Simulation summary

ZrSiC2 (space group P63mc), (10-10) surface, 8.6 Å film | HSE06@PBE | IP 3.44 eV
rhombohedral SbBr3 (space group R-3, No. 148), isolated sheet, thickness of 3 layers | LDA | IP 7.01 eV
CuPt-ordered GaAlAs2, (11-20) slab, thickness t = 4.0 Å | LDA | IP 5.63 eV
rhombohedral InTe (space group R3m, No. 160), isolated sheet, 1L | r2SCAN | IP 5.72 eV
orthorhombic Zn3SO2 (space group Cmc21, No. 36), (110) slab, thickness t = 15.3 Å | r2SCAN | IP 6.58 eV
3R-GaSe, isolated sheet, thickness of 3 layers | LDA (remark: doubtful) | IP 5.34 eV; vs observed: GaSe (P-6m2): ionisation energy 5.4 eV (ultraviolet photoemission in ultrahigh vacuum)
tetragonal ScInN2 (space group P4/mmm, No. 123), (110) slab, thickness t = 4.6 Å | r²SCAN+D3(BJ)-ATM | IP 3.83 eV
2H-AlN, (10-10) slab, thickness t = 8.1 Å | MS2 | IP 5.70 eV; vs observed: AlN (P63mc): ionisation energy 9.5 eV (air-exposed epitaxial film, unchanged after sputter and anneal, synchrotron ARUPS)
3R-MoSe2, isolated sheet, thickness of 4 layers | PBE+D2 (remark: doubtful) | IP 4.91 eV
trigonal GaBP2 (space group P3m1, No. 156), (11-20) slab, thickness t = 7.0 Å | HSE06 | IP 5.56 eV
monoclinic SnBiSbTe4 (space group C2/m, No. 12), isolated sheet, thickness of 2 layers | HSE06@PBE | IP 4.91 eV
monoclinic MgCdZn2Te4 (space group Cm, No. 8), (010) slab, thickness t = 11.2 Å | WC | IP 5.38 eV
tetragonal SiS2 (space group I-42d), (110) surface, 9.7 Å film | r2SCAN | IP 7.01 eV
YSc2InN4 (space group I-4m2), (100) surface, 9.3 Å film | PBEsol | IP 3.76 eV
β-Si3N4 (space group P63/m), (0001) surface, 4.4 Å film | PBE | IP 5.81 eV
Cd3HgCl5Br3 (space group Cm), sheet, 2 layers | HSE06@PBE (remark: doubtful) | IP 8.20 eV
CrMn2O6, isolated sheet | HSE06 | IP 9.25 eV
orthorhombic Hg2GeO4 (space group Fddd, No. 70), isolated sheet, 1L | HSE06@PBE | IP 8.21 eV
Na2Mg2SbAs (space group Pmma), (110) surface, 9.0 Å film | PBE | IP 4.03 eV
Sb2Se2Te, isolated sheet | PBE+D3 | IP 5.51 eV
monoclinic Bi2Sb4Se3Te6 (space group C2/m, No. 12), isolated sheet, thickness of 2 layers | PBE+D3(BJ) | IP 4.84 eV
BiTeI, Si substituting for Bi in a sheet, under +0.75% of biaxial strain in its plane, 25% Si | HSE06 (remark: doubtful) | IP 5.67 eV
baddeleyite-type HfO2, (010) slab, thickness t = 7.8 Å | PBE0@PBE | IP 5.39 eV
trigonal GaInAsSb (space group P3m1, No. 156), (11-20) slab, thickness t = 8.6 Å | PBEsol | IP 4.93 eV
CsGaS2-mC16, (001) slab, thickness t = 8.3 Å | PBE | IP 5.24 eV
cuprite Cu2O, (111) slab, thickness t = 9.8 Å | PBEsol | IP 4.87 eV; vs observed: ionisation energy 5.54 eV (cuprite, simple cubic, (111) face, 300 K, photoemission with 6 eV laser light)
As, isolated sheet | PBE | IP 4.43 eV
tetragonal ZrOSe (space group P4/nmm, No. 129), (100) slab, thickness t = 3.6 Å | r2SCAN | IP 5.91 eV
α-GeSe (space group Pnma), sheet, 2 layers | rev-vdW-DF2 | IP 4.73 eV; vs observed: GeSe (orthorhombic layered, Pnma): ionisation energy 5.48 eV (XPS)
monoclinic HfZrSe4 (space group C2/m, No. 12), isolated sheet, thickness of 2 layers | PBEsol | IP 5.46 eV
monoclinic Hg2SSe (space group Cm, No. 8), (010) slab, thickness t = 8.5 Å | PBE | IP 5.49 eV
MoS2, neutral vacancy on the molybdenum sublattice (V_Mo) in a sheet, 36 atoms/cell | PBE | IP 5.68 eV